First-principles data

According to PBE+D3(BJ), Cd2AsI [P3m1] (remark: doubtful) has an elastic modulus C44 of 2.50 GPa and a polycrystalline Poisson's ratio ν (Hill average) of 0.410.
According to PET-MAD-S 1.6 (machine-learned potential), Ba₂CaF₆ [P3̄m1, trigonal] has an elastic modulus C44 of 29.57 GPa.
According to PET-OMat-S (machine-learned potential), Al₄GaB₇N₁₂ [P3m1, trigonal] has an elastic modulus C44 of 143.5 GPa, a frequency of the highest optical mode at Γ in the computed cell of 1106 cm⁻¹, an energy of mixing ΔE_mix (reference states: AlB₂N₃ and AlGa₂N₃, both in space group P3m1) of 59.78 meV atom⁻¹, a polycrystalline Poisson's ratio ν (Hill average) of 0.236, a Vickers hardness H_V from an empirical formula of 24.74 GPa and a longitudinal wave velocity of the polycrystalline aggregate of 11.38 km s⁻¹.
At the MACE-MPA-0+D3(BJ) (machine-learned potential) level, In6Ga2Se5S3 [P3m1] shows an elastic modulus C44 of 10.76 GPa.
According to PET-OMat-S (machine-learned potential), V₃Mn₃Sn₂ [P6̄m2, hexagonal] has an elastic modulus C44 of 53.81 GPa, a polycrystalline Poisson's ratio ν (Hill average) of 0.286, a longitudinal wave velocity of the polycrystalline aggregate of 4.706 km s⁻¹, a S-wave velocity of the polycrystalline material of 2.576 km s⁻¹ and a Θ_D (elastic) of 350.4 K.
According to PET-MAD-S 1.6 (machine-learned potential), ordered AlAs₀.₅Sb₀.₅ [P3m1, trigonal] has an elastic modulus C44 of 26.83 GPa.
At the PET-OMAD-S (machine-learned potential) level, YCuAsP [P4/nmm, tetragonal] shows an elastic modulus C44 of 50.12 GPa, a polycrystalline Poisson's ratio ν (Hill average) of 0.262, a longitudinal wave velocity of the polycrystalline aggregate of 5.399 km s⁻¹, a S-wave velocity of the polycrystalline material of 3.066 km s⁻¹ and a Θ_D (elastic) of 393.3 K.
According to PET-OMAD-S (machine-learned potential), K₂HCl [R3̄m, rhombohedral] has an elastic modulus C44 of 12.08 GPa, a polycrystalline Poisson's ratio ν (Hill average) of 0.241, a longitudinal wave velocity of the polycrystalline aggregate of 3.980 km s⁻¹, a S-wave velocity of the polycrystalline material of 2.326 km s⁻¹ and a Θ_D (elastic) of 257.4 K.
According to rigid-ion Morse (force field), Sc₂O₃ [R3̄c, rhombohedral] has an elastic modulus C44 of 111.8 GPa, a polycrystalline Poisson's ratio ν (Hill average) of 0.294, a longitudinal wave velocity of the polycrystalline aggregate of 9.338 km s⁻¹, a S-wave velocity of the polycrystalline material of 5.044 km s⁻¹ and a Θ_D (elastic) of 737.4 K. In experiments on Sc2O3 (Ia-3), the Poisson's ratio is 0.288 (polycrystal, 99.8% dense, ultrasonic pulse-echo), the longitudinal speed of sound is 8.803 km/s (polycrystal, 99.8% dense, ultrasonic pulse-echo) and the transverse speed of sound is 4.8 km/s (at room temperature, by ultrasonic pulse-echo, on a polycrystal).
At the SevenNet-0 (machine-learned potential) level, Hf₃ZrMoWN₆ [R3, rhombohedral] shows an elastic modulus C44 of 81.64 GPa, a frequency of the highest optical mode at Γ in the computed cell of 593.7 cm⁻¹, an energy of mixing ΔE_mix (reference states: Hf₃ZrMo₂N₆ and Hf₃ZrW₂N₆, both in space group R3) of -3.317 meV atom⁻¹, a polycrystalline Poisson's ratio ν (Hill average) of 0.324, a longitudinal wave velocity of the polycrystalline aggregate of 5.636 km s⁻¹ and a S-wave velocity of the polycrystalline material of 2.877 km s⁻¹.
According to PET-OMAD-S (machine-learned potential), YSc₂InN₄ [I4/mmm, tetragonal] has an elastic modulus C44 of 117.1 GPa.
At the PBEsol level, InGa₂Sb₃ [I4̄m2, tetragonal] shows an elastic modulus C44 of 32.78 GPa, a polycrystalline Poisson's ratio ν (Hill average) of 0.272, a Vickers hardness H_V from an empirical formula of 3.903 GPa, a longitudinal wave velocity of the polycrystalline aggregate of 3.836 km s⁻¹, a S-wave velocity of the polycrystalline material of 2.146 km s⁻¹ and a Θ_D (elastic) of 227.5 K.